According to GGA-PBEsol, Zn4SeS3F4 (P1) has a direction-averaged optical dielectric constant of 3.608 and a mean long-wavelength refractive index of 1.899.

At the HSE level, CdMgTeS (Cm, No. 8) shows a volume of 28.7 A^3/atom.

At the r2SCAN+SOC level, hexagonal GaPtMn shows a near-Fermi-level density of states (DOS, window half-width ≈ 0.2 eV) of 0.331 states/eV per atom, a maximum atom-resolved spin moment of 4.002 μB and a max. abs. orbital moment on a single atom of 0.028 μB.

At the DFT-LDA level, Au2Ca2SeTeF2 (P4mm, No. 99) shows a CBM effective mass of 0.16 mₑ.

At the r²SCAN level, LaIrBiO6 (lanthanum iridium bismuth oxide) (P312, No. 149) (remark: without LO-TO splitting) shows a top zone-centre optical mode of 675 cm⁻¹.

According to PET-OMAD-S (machine-learned potential), AgIn2 (Fm-3m) has a volume of 23.4 A^3/atom. When AgIn2 (I4/mcm) is measured, the volume is 22.17 Å³/atom (diffraction).

According to PBEsol+SOC, CsRbLi2Hg2S4 (Cmm2) (remark: doubtful: it includes the strain energy of another functional's geometry) has a ΔHf of -0.91 eV atom⁻¹.

At the HSE12s level, intermetallic HfNb (Fd-3m, No. 227) shows a volume of 20.1 A^3/atom.